Computed values

## Si2CGe (Pm, no. 6), pressurized to 3 GPa
DFT-PBEsol results
d_max from Si to its first coordination shell: 2.365 Å
volume change: -2.320 %

## WS2 (P63/mmc), +4.5% biaxial strain in the (0001) plane
PBE+D3(BJ) results
average volume per atom: 19 Å3/atom
measured: unstrained WS2 (P63/mmc): volume = 17.68 Å³/atom (diffraction)

## ZrTiS6, sheet
hybrid DFT (HSE06) results
remark: doubtful
VBM depth below vacuum: 6.4 eV

## GeSi3 (P2/m, no. 10), +0.5% strain applied along the [100] axis
DFT-PBE results
remark: without LO-TO splitting
ω_max(Γ): 485 cm⁻¹
measured: Si0.75Ge0.25 (diamond-type random alloy, Fd-3m): highest zone-centre phonon = 502 cm⁻¹ (film, 300 K, Raman scattering)

## Li2Pt7Pd7 (C2, no. 5), (001)-plane biaxial strain: +1.5%
DFT-PBEsol results
electronic density of states near the Fermi level (within about 0.4 eV): 1.044 states/eV per atom
E_strained − E_unstrained: 7.024 meV per atom
mean in-plane stress (negative in compression): 5.199 GPa

## ZrTiO4 (P4/nbm, no. 125)
DFT (r2SCAN) results
average electron effective mass: 3.24 m_0

## WMoS4 (Pmma, no. 51), pressurized to 2 GPa
PBE+D3(BJ) results
d_max from S to its first coordination shell: 2.400 Å
volume change: -3.328 %

## In4As3P (P-43m, no. 215)
GFN1-xTB (tight binding) results
average volume per atom: 28 Å3/atom

## bcc Ni
rSCAN results
electronic density of states near the Fermi level (within about 0.2 eV): 1.171 states/eV per atom
average vF: 3.731 10⁵ m/s
spin polarization ratio near the Fermi energy: -73.55 %
highest spin magnetic moment among all atomic sites: 0.728 μ_B
measured: Ni (fcc, Fm-3m): ordered moment = 0.6 μB (for Ni, 0 K, neutron diffraction)

## In4Se3S (P3m1, no. 156)
PBE+D3(BJ) results
min. optical phonon freq. at Γ (imag. as negative): 17.80 cm⁻¹

## Sr2SnTiO6 (Pmm2, no. 25)
DFT-PBE results
calculated smallest direct gap: 2.779 eV

## ZrO2 (P42/nmc), +1.6% uniaxial strain along [100]
rigid-ion Morse (force field) results
remark: doubtful
E_strained − E_unstrained: 2.911 meV per atom
tension-positive uniaxial stress: 5.227 GPa